DFT results

r2SCAN run on rhombohedral GeSe (space group R3m) finished: volume = 24 Å³ per atom [measured: GeSe (Pnma): volume = 22.57 Å³/atom (diffraction)]
PBE run on rock-salt lutetium nitride finished: volume = 13 Å³ per atom [measured: volume = 13.53 Å³/atom (diffraction)]
PBEsol+D3 run on hexagonal lanthanum oxysulfide finished: volume = 19 Å³ per atom [measured: volume = 19.70 Å³/atom (diffraction)]
LDA run on alpha-magnesium hydride (space group P4_2/mnm, no. 136) finished: volume = 10 Å³ per atom [measured: volume = 10.27 Å³/atom (diffraction)]
r2SCAN run on potassium tetrabromopalladate(II) (space group P4/mmm, no. 123), +3% [001] uniaxial strain finished: volume = 35 Å³ per atom [measured: unstrained K2PdBr4 (P4/mmm): volume = 33.79 Å³/atom (diffraction)]
r2SCAN run on gamma-TiAl (space group P4/mmm), +2% uniaxial strain along [110] finished: volume = 16 Å³ per atom
MACE-MPA-0 (machine-learned potential) run on B11 ZrAg, pressurized to 3 GPa (remark: doubtful: it relaxed to a cell whose proportions differ from the given one's by over 8%) finished: volume = 20 Å³ per atom [measured: ZrAg (P4/nmm) at ambient pressure: volume = 19.85 Å³/atom (diffraction)]
PBEsol run on zinc-blende gallium phosphide (space group F-43m, no. 216), biaxially strained by -1% in the (111) plane finished: volume = 20 Å³ per atom [measured: unstrained GaP (F-43m): volume = 20.24 Å³/atom (diffraction)]
PBEsol run on δ′-niobium nitride (space group P6_3/mmc, no. 194), biaxially strained by +1% in the (0001) plane finished: volume = 11 Å³ per atom [measured: unstrained NbN (P63/mmc): volume = 10.55 Å³/atom (diffraction)]
MACE-MPA-0 (machine-learned potential) run on Cu2O (space group Pn-3m) finished: volume = 13 Å³ per atom [measured: volume = 12.97 Å³/atom (diffraction)]
PBE run on fcc calcium (space group Fm-3m, no. 225) finished: volume = 42 Å³ per atom [measured: volume = 43.93 Å³/atom (298 K, diffraction)]
r2SCAN run on TiTaCu2 (space group P-6m2) finished: volume = 15 Å³ per atom